{"formula": "Al2MoFe3", "sg": "P3m1, trigonal", "xc": "LAK", "remark": "doubtful: it includes the strain energy of another functional's geometry", "ΔEf [eV/atom]": 0.0}
{"formula": "MoGeO2", "sg": "R-3m, rhombohedral", "case": "-3% uniaxial strain along [11-20], other dimensions held", "xc": "WC", "remark": "doubtful", "N(E) within ~0.2 eV of EF [states/eV per atom]": 0.326}
{"formula": "CuCo2Ti3", "sg": "P4/mmm, tetragonal", "xc": "PBEsol+DMFT", "long-time d-shell moment in the paramagnet (maximum over sites) [μB]": 0.420, "max. d-shell μ_inst [μB]": 1.654, "ratio of the quasiparticle effective mass to the band mass": 1.476}
{"formula": "niobium diphosphide", "sg": "C2/m, monoclinic", "case": "+3.6% uniaxial strain along [010], other dimensions held", "xc": "AM05", "ΔE vs. the undeformed cell [meV per atom]": 15.93, "uniaxial stress σ (positive in tension) [GPa]": 9.112}
{"formula": "Al3PtNi2", "sg": "Cmmm, orthorhombic", "xc": "DFT-PBEsol", "N(E) within ~0.2 eV of EF [states/eV per atom]": 0.390}
{"formula": "AuLaO2", "sg": "P63/mmc", "xc": "r2SCANh", "theoretical lowest direct band-gap energy E_dir [eV]": 1.638}
{"formula": "scheelite-type SrMoO4", "sg": "I41/a", "xc": "RPA@r2SCAN", "ΔEf [eV/atom]": -2.7, "measured": "formation enthalpy -1549.3 kJ/mol, or -2.6762 eV/atom (tetragonal, 298 K)"}
{"formula": "orthorhombic perovskite lanthanum scandate", "case": "+0.8% biaxial strain in the (001) plane", "xc": "SevenNet-0 (machine-learned potential)", "volume per atom [Å^3/atom]": 14, "measured": "unstrained LaScO3 (Pnma): volume 13.31 Å³/atom (diffraction)"}
{"formula": "MnP-type nickel monosilicide", "case": "-2% uniaxial strain along [001]", "xc": "DFT-PBEsol", "ρ(300 K) [μΩ-cm]": 8, "measured": "unstrained NiSi (Pnma): resistivity 10.5 μΩ cm (298 K)"}
{"formula": "Na2MoF5", "sg": "P4/mmm", "xc": "DFT (LDA)", "remark": "not the ground state", "net spin moment [μB per atom]": 0.4}
{"formula": "CdI2-type hafnium disulfide", "case": "-0.75% uniaxial strain along [11-20]", "xc": "PET-OMat-S+D3(BJ) (machine-learned potential)", "ΔE vs. the undeformed cell [meV per atom]": 0.482, "uniaxial stress σ (positive in tension) [GPa]": -0.981}
{"formula": "GaCdAsSe", "sg": "R3m, rhombohedral", "xc": "DFT-PBEsol", "B0 [GPa]": 60}
{"formula": "Zn3PbS2Se2", "sg": "Pm, monoclinic", "xc": "DFT-HSE06", "mean distance between the lead site and the 4 closest atoms [Å]": 2.836}
{"formula": "HfTi4S4Se6", "sg": "P3m1", "case": "-3.6% uniaxial strain along [1-100]", "xc": "rVV10", "volume per atom [Å^3/atom]": 22}
{"formula": "K3NaZn2Se4", "sg": "Cm", "xc": "DFT-HSE06", "theoretical VBM–CBM gap [eV]": 3.0}
{"formula": "Ca2V2O7", "sg": "P-1", "case": "+1.5% uniaxial strain along [010]", "xc": "DFT-r2SCAN", "maximum first-shell V–neighbour separation r_max [Å]": 2.047, "average Poisson strain [%]": -0.202}